DFT results

formula  symmetry  case  functional  result  lab value
SrCaSiO4  Cmcm  -  DD-r2SCANH  theoretical bandgap energy 7.2 eV  -
BaGe2Te3  P-3m1  -  PBEsol  reciprocal of the direction-averaged inverse hole effective mass 0.741 m₀  -
BaMoPO6  #149  -  PBEsol  second-order elastic constant C$_{44}$ 35.99 GPa; max. atomic spin moment m$_{s}$ 0.774 Bohr magnetons; Poisson's ratio ν$_{H}$ in the Hill approximation 0.329; longitudinal acoustic velocity (polycrystalline average) 5.950 km s⁻¹; polycrystalline transverse sound velocity 3.002 km s⁻¹; elastic Debye temperature θ$_{D}$ 420.7 K  -
YBa$_{4}$AsO$_{8}$  Cmmm  -  PBEsol  reciprocal of the direction-averaged inverse hole effective mass 2.429 m₀; G$_{VRH}$ 51.39 GPa; E$_{Hill}$ 132.8 GPa; Poisson's ratio ν$_{H}$ in the Hill approximation 0.292; longitudinal acoustic velocity (polycrystalline average) 5.274 km s⁻¹; polycrystalline transverse sound velocity 2.856 km s⁻¹  -
Fe$_{2}$CdO$_{4}$  Imma  -  PBEsol  G$_{VRH}$ 52.82 GPa; E$_{Hill}$ 143.1 GPa; max. atomic spin moment m$_{s}$ 3.560 Bohr magnetons; Poisson's ratio ν$_{H}$ in the Hill approximation 0.354; longitudinal acoustic velocity (polycrystalline average) 6.227 km s⁻¹; polycrystalline transverse sound velocity 2.959 km s⁻¹  -
GeRuSi  Pnma  -  r2SCAN  ΔH$_{f}$ -0.2 eV/atom  -
C$_{4}$HClN$_{2}$S$_{2}$  P2$_{1}$/c  under 0.5 GPa  r2SCAN+D3(BJ)  volume per atom 15 Å³ per atom  C4HClN2S2 (P21/c) at ambient pressure: volume = 16.40 Å³/atom (100 K, diffraction)
MnB$_{4}$  Pnnm  -  PBEsol  magnetic moment per atom 0.1 μB per atom  -
Al$_{2}$PtPd$_{2}$  C2  -  HSE06  density of states N(E) averaged over approximately E$_{F}$ ± 0.2 eV 0.164 states/eV per atom  -
TiCoCl$_{6}$  R$\bar{3}$  -  r2SCAN  max. atomic spin moment m$_{s}$ 2.604 Bohr magnetons; median energy of optical transitions 4.113 eV  -
GaRh$_{3}$C  Pm$\bar{3}$m  -  PBEsol  bulk modulus B$_{0}$ 248 GPa  -
In3Al2N2P3  R3m  -3% biaxial strain in the (0001) plane, other dimensions held  r2SCAN  mean nearest-neighbor separation 2.181 Å; minimum first-shell distance around In 2.139 Å; longest In–neighbour distance in the first coordination sphere 2.517 Å  -
AuNi$_{6}$Pt  P4/mmm  -  MS1  density of states N(E) averaged over approximately E$_{F}$ ± 0.2 eV 1.087 states/eV per atom; near-E$_{F}$ spin polarization -69.12 %; max. atomic spin moment m$_{s}$ 0.878 Bohr magnetons  -
C$_{2}$N$_{2}$S  Pbca  biaxially strained by +3% in the (100) plane  r2SCAN+D3(BJ)  longest N–neighbour distance in the first coordination sphere 1.157 Å; strain along the (100) plane normal -1.895 %  -
face-centered cubic Rh  -  -1% uniaxial strain parallel to [110]  r2SCAN-L  density of states N(E) averaged over approximately E$_{F}$ ± 0.2 eV 1.385 states/eV per atom; average band velocity magnitude at E$_{F}$ 5.814 10⁵ m/s; E(ε) − E(0) 1.950 meV/atom; tension-positive uniaxial stress -4.350 GPa  -
Sn3S4Te2  P-3m1  on the lattice of Ti3S4Te2  LDA  density of states N(E) averaged over approximately E$_{F}$ ± 0.2 eV 0.402 states/eV per atom  -